Crystal; Symmetry; System; experiment; Functional; V/N [Å3/atom]
MgZrPdAg; No. 216; -; -; mBEEF; 18
Mg2NF; I41/amd; -; volume 11.00 Å³/atom (diffraction); MS0; 11
SrSnWO₆; No. 149; -; -; MACE-MPA-0 (machine-learned potential); 15
TiCoSi; P63mc; -; -; DFT-HSE06; 13
V; No. 229; started as bcc; volume 13.83 Å³/atom (298 K, diffraction); DFT-r2SCAN; 13
Pb2Fe2OS2F2; I4/mmm; -; -; DFT-HSE06; 17
K₄BrCl₃; No. 44; -; -; PET-OMAD-S+D3(BJ) (machine-learned potential); 37
Rb₂MnCl₅Br; No. 107; -; -; SevenNet-l3i5 (machine-learned potential); 30
CaAlGa₂; No. 63; -; -; SevenNet-0 (machine-learned potential); 20
B₃As₂Sb; No. 119; at 10 GPa; -; rMS-RPBEl; 14
Ag₂Cu; No. 139; -; -; PET-OMat-S (machine-learned potential); 16
HfZrCrMo3; R3m; -; -; DFT-PBEsol; 17
BI₃; No. 176; at 8 GPa; BI3 (P63/m) at ambient pressure: volume 38.96 Å³/atom (diffraction); vdW-DF-C09; 27
WRu₂Ga; No. 123; -; -; r²SCAN+D3(BJ)-ATM+SOC; 14
zircon-type ScVO4; I41/amd; at 6 GPa; ScVO4 (I41/amd) at ambient pressure: volume 11.79 Å³/atom (296 K, diffraction); rev-vdW-DF2; 11
Pt₅SnP; No. 123; -; -; DFT-PBEsol; 16
CaCu₂AgZn₂; No. 164; -; -; SevenNet-l3i5 (machine-learned potential); 18
15R-SiC; -; -; SiC (P3m1): volume 10.34 Å³/atom (diffraction); vdW-DF-C09; 11
ZrSeHCl; No. 160; -; -; rVV10; 18
Cd₄SSeTe₂; No. 156; -; -; DFT-r2SCAN; 31
Hg₄S₃Te; No. 31; -; -; DFT-PBEsol; 27
Sr2Ca4P3At3; C2/m; -; -; DFT-r2SCAN; 33
Zr₂VCN; No. 5; -; -; DFT-r2SCAN; 13
LuMo₅; No. 123; -; -; DFT-r2SCAN; 17